{"formula": "Cd2OSe", "sg": "I-42d", "case": "Co_Cd", "xc": "r2SCAN with HSE06 band edges", "ε(+1/0) − Ev [eV]": 0.63, "Ec − ε(+1/0) [eV]": 0.21}
{"formula": "diphosphorus trioxide", "sg": "P21", "case": "layer: kind 1 of 2", "xc": "r2SCAN+rVV10", "monolayer electron affinity [eV]": 2.18, "out-of-plane distance between a layer's outermost nuclei [Å]": 1.97, "repeat distance per layer in the bulk [Å]": 3.98, "distance of closest approach between atoms of different layers [Å]": 3.14}
{"formula": "Zn2TeSe", "sg": "Cm", "case": "F on Se's site, site 2a at 0.18 0 0.05", "xc": "r2SCAN+rVV10 with HSE06 band edges", "ε(+1/-1) − Ev [eV]": 1.30, "Ec − ε(+1/-1) [eV]": 0.80}
{"formula": "Ce2Zn6Ge3", "sg": "P-62m", "case": "interchange of one Ge atom and one Zn atom, charge: 0", "xc": "r2SCAN", "formation energy of a pair of neighbouring anti-site defects [eV]": 0.87}
{"formula": "gadolinium cuprate", "sg": "Cmce", "xc": "r2SCAN", "volume [Å^3/atom]": 13, "experiment": "Gd2CuO4 (I4/mmm): volume 12.75 Å³/atom (diffraction)"}
{"formula": "γ''-NbNi3(1 1 2) surface", "sg": "I4/mmm", "case": "NbNi3-terminated, with NbNi3 beneath", "xc": "r2SCAN", "work function [eV]": 4.8}
{"formula": "In3GaO6", "sg": "R-3", "case": "Si on Ga's site, site 3a at 0 0 0", "xc": "HSE06", "ε(+1/0) − Ev [eV]": 2.97, "Ec − ε(+1/0) [eV]": 0.02}
{"formula": "Sb2O3", "sg": "Pccn", "case": "interstitial H", "xc": "HSE06", "ε(+1/-1) − Ev [eV]": 2.34, "Ec − ε(+1/-1) [eV]": 0.85}